Simulation summary

orthorhombic MnFePt₂ in Pmmm; DFT (r2SCAN); mean atomic volume: 14.3 Å^3/atom
Mg2SiS4 in I-42m; DFT (r2SCAN); mean atomic volume: 23.4 Å^3/atom
MgV3O6 in R3; r²SCAN+rVV10; maximum atomic magnetic moment μ_max: 1.35 μ_B; magnetization: 0.59 T; magnetic energy difference ΔE = E_other − E_FM (lowest-energy other order): 24.4 meV per magnetic atom
tetragonal Rb₃TiCl₂F₄ in P4/mmm; DFT (r2SCAN); density ρ: 3.35 g/cm3; energy above the convex hull of competing phases: 21 meV atom⁻¹; atomization energy per atom: 4.28 eV/atom
triclinic HgSc₂Se₄ in P1̄; r²SCAN+rVV10; mean atomic volume: 25.2 Å^3/atom
Tl3PS4 in C2/m; r²SCAN+rVV10; magnetization M: 0.00 μ_B/atom
Cs4Cu4Fe3S8 in I222; DFT (r2SCAN); heat of formation: -0.88 eV/atom
tetragonal NaPaF₆ in P4₂/m; DFT (r2SCAN); mean atomic volume: 19.8 Å^3/atom
hexagonal UNiAs in P6₃/mmc; DFT (r2SCAN); energy release (−ΔE) for reaction with water ice: 3.05 eV per molecule
trigonal Ba₃Er₄O₉ in P3; DFT (r2SCAN); mean atomic volume: 17.0 Å^3/atom; vs experimental value: Ba3Er4O9 (R3): volume 16.76 Å³/atom (diffraction)
tetragonal BaMnZnP₂ in I4̄m2; DFT (r2SCAN); density ρ: 4.98 g/cm3; energy above the convex hull of competing phases: 17 meV atom⁻¹; atomization energy per atom: 3.63 eV/atom
cubic BaThS₆ in Pm3̄; r²SCAN, from the elastic constants; polycrystalline longitudinal sound velocity: 4.86 km/s; v_t (polycrystal): 2.91 km/s; elastic Debye temperature: 340 K